V2FeO4 (space group #227) by r2SCAN+U => net magnetization 0.00 μ_B/atom [measured: saturation moment per atom = 0.279 μB (spinel, 4.2 K)]
AcSbSiO6 (space group #149) by DFT-r2SCAN => net magnetization 0.00 μ_B/atom
ZnMg3Se4 (space group #215) by r2SCAN+rVV10 => net magnetization 0.00 μ_B/atom
Ga4PtNiMg (space group #123) by DFT-r2SCAN => net magnetization 0.00 μ_B/atom
Eu2CuAl4Ge2 (space group I4/mmm) by DFT-r2SCAN => net magnetization 0.00 μ_B/atom
Mo2VTiHf2 (space group #17) by DFT-PBE => net magnetization 0.00 μ_B/atom
Mn3GeN4 (space group #121) by DFT-r2SCAN => net magnetization 0.38 μ_B/atom
BiMg4AlTe4 (space group R3m) by DFT-r2SCAN => net magnetization 0.00 μ_B/atom
Li7Fe4S8 (space group Cm) by DFT-r2SCAN => net magnetization 0.05 μ_B/atom
Mg2TeSe (space group #166) by DFT-r2SCAN => net magnetization 0.00 μ_B/atom
Al2RuTh (space group #63) by DFT-PBE => net magnetization 0.00 μ_B/atom
Co2CuCsO6 (space group #2) by DFT-r2SCAN => net magnetization 0.00 μ_B/atom
BeFe3Ti3Si2 (space group #189) by DFT-PBE => net magnetization 0.02 μ_B/atom
Be2CsAs2 (space group #139) by r2SCAN+rVV10 => net magnetization 0.00 μ_B/atom
rubidium nickel tribromide (space group #194) by DFT-PBE => net magnetization 0.00 μ_B/atom
caesium manganese chloride (space group #194) by r2SCAN+rVV10 => net magnetization 0.00 μ_B/atom
NiNbP (space group #62) by DFT-PBE => net magnetization 0.00 μ_B/atom
TeOF2 (space group #4) by DFT-r2SCAN => net magnetization 0.00 μ_B/atom
Hg3Na5 (space group #12) by DFT-PBE => net magnetization 0.00 μ_B/atom
NiNd2BaO5 (space group #71) by DFT-PBE (remark: 4f moments left out) => net magnetization 0.00 μ_B/atom
SnAg2BaTe4 (space group #23) by r2SCAN+rVV10 => net magnetization 0.00 μ_B/atom
AuMgLaSb2 (space group #156) by PBE0 => net magnetization 0.00 μ_B/atom
elpasolite K2LiScF6 (space group Fm-3m) by DFT-HSE06 => net magnetization 0.00 μ_B/atom
LaMg2Ni9 (space group R-3m) by DFT-PBEsol => net magnetization 0.00 μ_B/atom
NpCuCsSe2S (space group #63) by DFT-r2SCAN => net magnetization 0.50 μ_B/atom
AlFe2B2 (space group #127) by DFT-PBE => net magnetization 0.55 μ_B/atom [measured: AlFe2B2 (orthorhombic AlFe2B2 type, Cmmm): saturation moment per atom = 0.5 μB (powder, SQUID magnetometry)]
TmPdGa (space group Pnma) by DFT-PBE (remark: 4f moments left out) => net magnetization 0.00 μ_B/atom
BeKH3 (space group #62) by r2SCAN+rVV10 => net magnetization 0.00 μ_B/atom
MoFe3Sr4O12 (space group #123) by r2SCAN+U => net magnetization 0.20 μ_B/atom
L12 MnPt3 (space group Pm-3m) by DFT-PBE => net magnetization 1.06 μ_B/atom [measured: saturation moment per atom = 1.03 μB (Cu3Au type, 77 K)]
V2Mn2O9 (space group #71) by r2SCAN+U (remark: the magnetic order is undecided) => net magnetization 0.46 μ_B/atom
HoCsF4 (space group #123) by r2SCAN+rVV10 (remark: 4f moments left out) => net magnetization 0.00 μ_B/atom